Benchmark for C6H18CoHgN4Sb2Se5 (P-1)

Volume. Calculations give 12.34 Å³/atom with r2SCAN+rVV10. Measurements give 12.55 Å³/atom (296 K, diffraction).